Simulation summary

1. GaAlP2 (No. 31): r2SCAN meta-GGA average volume per atom 20.4 Å3/atom
2. NbTiMo4 (No. 156): PET-MAD-S 1.6 (machine-learned potential) average volume per atom 16.1 Å3/atom
3. rhombohedral graphite (carbon) (No. 166), (0001) plane strained biaxially by -3.6%: DFT-LDA average volume per atom 7.9 Å3/atom; vs experiment: unstrained C (R-3m): volume 8.74 Å³/atom (diffraction)
4. YScAlN3 (No. 156), +0.8% axial strain in the [1-100] direction: r2SCAN meta-GGA average volume per atom 11.5 Å3/atom
5. titanium monosulfide (No. 189): HSE06 hybrid DFT average volume per atom 16.5 Å3/atom; vs experiment: TiS (R-3m): volume 14.86 Å³/atom (diffraction)
6. Sr2SnPbSi (No. 6): HSE12s average volume per atom 31.6 Å3/atom
7. GaScIn2N4 (No. 65): DFT (PBEsol) average volume per atom 11.5 Å3/atom
8. Y2In2AlN5 (No. 166): DFT (PBEsol) average volume per atom 12.4 Å3/atom